Computed values

At the DFT-r2SCAN level, tetragonal Fe1 In3 Ir4 (space group P4/mmm) shows an energy of formation of -0.1 eV/atom.
At the PET-OMat-S (machine-learned potential) level, monoclinic Cd4 Hg2 Se1 Te5 (space group Cm) shows a shear modulus (Hill average) of 13.15 GPa, a Young's modulus (Hill average) of 35.05 GPa, a Poisson's ratio (Hill average) of 0.333, a longitudinal speed of sound in a polycrystal of 2.926 km/s, a transverse speed of sound in a polycrystal of 1.466 km/s and an elastic Debye temperature of 149.0 K.
According to r²SCAN-L, Cs2KYBr6 (space group Fm-3m) (+2.4% biaxial strain in the (001) plane) (remark: doubtful) has a mean electron mass of 1.69 m_e.
As measured, unstrained As2S3 (P21/c) has a volume of 23.14 Å³/atom (diffraction). According to rev-vdW-DF2, orpiment (arsenious sulfide) (+1% biaxial strain in the (010) plane) has a volume of 23 Å³/atom.
According to rVV10, CdSnSeTe (space group P3m1) has a lowest optical phonon at the zone centre (negative if imaginary) of 12.18 cm⁻¹.
At the PBEsol+DMFT level, tetragonal Mn4 Ni1 Ta5 (space group P4/mmm) (at 16 GPa) shows a largest lasting moment of a d shell in the paramagnet of 0.155 μB, a largest instantaneous moment of a d shell of 1.734 μB and a mass enhancement of the quasiparticles of 1.206.
According to DFT-r2SCAN, B8 magnesium telluride has a mean electron mass of 0.29 m_e.
At the DFT-PBEsol level, TaRh5 (space group Cmmm) shows an energy of formation of -0.4 eV/atom.
At the HISS level, tetragonal Mo1 O8 Ta3 (space group I4/mmm) shows a volume of 10 Å³/atom.
At the DFT-HSE06 level, tetragonal Co1 F4 Rb2 (space group I4/mmm) (+1% uniaxial strain along [110]) shows a net moment of 0.4 μB/atom.
At the DFT-r2SCAN level, orthorhombic Al1 In4 Mg2 Sn4 Zn1 (space group I222) (-0.5% biaxial strain in the (010) plane) (remark: doubtful) shows a density of states within about 0.4 eV of the Fermi level of 0.335 states/eV per atom.
According to DFT-r2SCAN, trigonal Mg1 S4 Se2 Zn5 (space group P3m1) (at 1 GPa) has a computed band gap of 2.3 eV.